Computed values

Task: estimate the HSE06 hybrid DFT result for Li2SnO3 [Cmmm, orthorhombic].
Answer: frequency of the lowest Γ-point optical mode (negative values denote imaginary frequencies) 243.1 cm⁻¹

Q: What does DFT-LDA give for PbGeP2 [I-42d]?
A: The frequency of the lowest Γ-point optical mode (negative values denote imaginary frequencies) is 51.19 cm⁻¹.

Task: estimate the r2SCAN meta-GGA result for Mg2CdHgZnS5 [Cm].
Answer: frequency of the lowest Γ-point optical mode (negative values denote imaginary frequencies) 30.77 cm⁻¹, mean electronic dielectric constant ε∞ 5.127 and long-wavelength index of refraction (isotropic average) 2.264

Q: What does DFT (PBEsol) give for Sc4SnO2Se [P-6m2, hexagonal]?
A: The frequency of the lowest Γ-point optical mode (negative values denote imaginary frequencies) is 76.22 cm⁻¹, the phonon resistivity ρph perpendicular to c at T = 300 K is 22.04 μΩ-cm, the ρph(300 K) along c is 119.1 μΩ-cm, the electron-phonon coupling parameter is 0.368 and the electron mean free path (EMFP) at 300 K is 6.450 nm.

Task: estimate the MACE-MPA-0 (machine-learned potential) result for CaTaO3 [R3c, rhombohedral].
Answer: frequency of the lowest Γ-point optical mode (negative values denote imaginary frequencies) 126.0 cm⁻¹

Q: What does HSE06 hybrid DFT give for LaMoN3 [Ama2, orthorhombic] (same cell size and shape as YMoN3)?
A: The frequency of the lowest Γ-point optical mode (negative values denote imaginary frequencies) is 35.04 cm⁻¹.

Task: estimate the r²SCAN+rVV10 result for Hf2PtS2Se4 [P3m1].
Answer: frequency of the lowest Γ-point optical mode (negative values denote imaginary frequencies) 19.83 cm⁻¹

Task: estimate the DFT (PBEsol) result for Pd7Cd [Fm-3m, cubic].
Answer: frequency of the lowest Γ-point optical mode (negative values denote imaginary frequencies) 97.35 cm⁻¹

Q: What does HSE03 give for ZnTlAs3O6 [R3, rhombohedral]?
A: The frequency of the lowest Γ-point optical mode (negative values denote imaginary frequencies) is 34.01 cm⁻¹.

Q: What does MACE-MPA-0 (machine-learned potential) give for Cu2Sb-type MnAlGe (under biaxial strain of +2% in the (110) plane)?
A: The frequency of the lowest Γ-point optical mode (negative values denote imaginary frequencies) is 116.3 cm⁻¹.

Q: What does PET-OMAD-S+D3(BJ) (machine-learned potential) give for Ti2Sn3S7Se3 [P3m1, trigonal] (+1.5% strain along the [11-20] axis, no transverse cell relaxation)?
A: The frequency of the lowest Γ-point optical mode (negative values denote imaginary frequencies) is 19.88 cm⁻¹.

Q: What does SG4 give for SrCaPtAu [F-43m, cubic]?
A: The frequency of the lowest Γ-point optical mode (negative values denote imaginary frequencies) is 51.07 cm⁻¹.

Q: What does r2SCAN meta-GGA give for YScIn2N4 [P4/mmm] (+2.4% biaxial strain in the (001) plane) (remark: doubtful)?
A: The frequency of the lowest Γ-point optical mode (negative values denote imaginary frequencies) is -146.9 cm⁻¹.

Task: estimate the GFN1-xTB (tight binding) result for Al5P3As2 [Imm2, orthorhombic].
Answer: frequency of the lowest Γ-point optical mode (negative values denote imaginary frequencies) 67.59 cm⁻¹

Task: estimate the CHGNet 0.3.0 (machine-learned potential) result for CoNiCuSn2 [P3m1, trigonal] (under biaxial strain of -2% in the (11-20) plane).
Answer: frequency of the lowest Γ-point optical mode (negative values denote imaginary frequencies) 58.54 cm⁻¹

Q: What does HSE06 hybrid DFT give for AlInGa2S4Se2 [P1] (+0.8% uniaxial strain along [010])?
A: The frequency of the lowest Γ-point optical mode (negative values denote imaginary frequencies) is 45.49 cm⁻¹.

Q: What does HSE06 hybrid DFT give for Sr2CN2F2 [P-3m1, trigonal] (-1% uniaxial strain parallel to [1-100])?
A: The frequency of the lowest Γ-point optical mode (negative values denote imaginary frequencies) is 72.18 cm⁻¹.

Q: What does PET-OMat-S (machine-learned potential) give for Ga3PAsSb [Cm, monoclinic]?
A: The frequency of the lowest Γ-point optical mode (negative values denote imaginary frequencies) is 64.93 cm⁻¹, the mean κ_lat (T = 300 K) is 17.77 W m⁻¹ K⁻¹ and the directionally averaged lattice thermal conductivity at 300 K without isotope scattering is 18.14 W m⁻¹ K⁻¹.

Task: estimate the DFT (PBEsol) result for CsKH2I4 [I422].
Answer: frequency of the lowest Γ-point optical mode (negative values denote imaginary frequencies) 19.74 cm⁻¹

Q: What does HSE06 hybrid DFT give for Pb3InO [Pm-3m, cubic]?
A: The frequency of the lowest Γ-point optical mode (negative values denote imaginary frequencies) is -83.95 cm⁻¹.

Q: What does r2SCAN meta-GGA give for PbCu2O3 [Cmmm, orthorhombic]?
A: The frequency of the lowest Γ-point optical mode (negative values denote imaginary frequencies) is -122.7 cm⁻¹.

Task: estimate the DFT (PBEsol) result for Mg3CdSSeTe2 [Cm, monoclinic] (pressurized to 1 GPa).
Answer: frequency of the lowest Γ-point optical mode (negative values denote imaginary frequencies) 49.77 cm⁻¹, mean electronic dielectric constant ε∞ 5.725 and long-wavelength index of refraction (isotropic average) 2.393

Task: estimate the HSE06 hybrid DFT result for Ni3InAl2 [P4/mmm, tetragonal].
Answer: frequency of the lowest Γ-point optical mode (negative values denote imaginary frequencies) 103.9 cm⁻¹

Task: estimate the r2SCAN meta-GGA result for TiAl2 [Cmmm, orthorhombic] (ε_biax = -3% in the (100) plane, all other strains zero).
Answer: frequency of the lowest Γ-point optical mode (negative values denote imaginary frequencies) 235.8 cm⁻¹

Q: What does HSE06 hybrid DFT give for TaFe4Pd [F-43m, cubic]?
A: The frequency of the lowest Γ-point optical mode (negative values denote imaginary frequencies) is 96.69 cm⁻¹.

Q: What does r2SCAN meta-GGA give for c-BP (-2.4% uniaxial strain parallel to [001])?
A: The frequency of the lowest Γ-point optical mode (negative values denote imaginary frequencies) is 831.1 cm⁻¹, the mean κ_lat (T = 300 K) is 508.5 W m⁻¹ K⁻¹, the lattice thermal conductivity κ⊥ (normal to c) at 300 K is 511.0 W m⁻¹ K⁻¹, the phonon thermal conductivity along the c-axis at 300 K is 503.6 W m⁻¹ K⁻¹ and the directionally averaged lattice thermal conductivity at 300 K without isotope scattering is 568.0 W m⁻¹ K⁻¹.
Experiment gives unstrained BP (F-43m) a thermal conductivity of 540 W/(m K) and a thermal conductivity of 490 W/(m K) (295 K, time-domain thermoreflectance).

Task: estimate the Stillinger-Weber (force field) result for Zn5SSe4 [R3m, rhombohedral].
Answer: frequency of the lowest Γ-point optical mode (negative values denote imaginary frequencies) 46.88 cm⁻¹

Task: estimate the HSE06 hybrid DFT result for rock-salt InP [Fm-3m, cubic] (under biaxial strain of +0.5% in the (110) plane).
Answer: frequency of the lowest Γ-point optical mode (negative values denote imaginary frequencies) 138.6 cm⁻¹

Q: What does DFT (PBEsol) give for GaAl3N4 [P-43m, cubic]?
A: The frequency of the lowest Γ-point optical mode (negative values denote imaginary frequencies) is 242.7 cm⁻¹, the mean κ_lat (T = 300 K) is 116.8 W m⁻¹ K⁻¹ and the directionally averaged lattice thermal conductivity at 300 K without isotope scattering is 122.6 W m⁻¹ K⁻¹.

Task: estimate the r2SCAN meta-GGA result for Zn2HgAsI3 [Pm, monoclinic] (ε_biax = +2.4% in the (010) plane, all other strains zero).
Answer: frequency of the lowest Γ-point optical mode (negative values denote imaginary frequencies) 24.33 cm⁻¹

Q: What does DFT (PBEsol) give for Ca2HfZrP4 [P2/m, monoclinic]?
A: The frequency of the lowest Γ-point optical mode (negative values denote imaginary frequencies) is 96.64 cm⁻¹.

Task: estimate the DFT (PBEsol) result for Mg2Hg4Se3S3 [P1, triclinic].
Answer: frequency of the lowest Γ-point optical mode (negative values denote imaginary frequencies) 24.27 cm⁻¹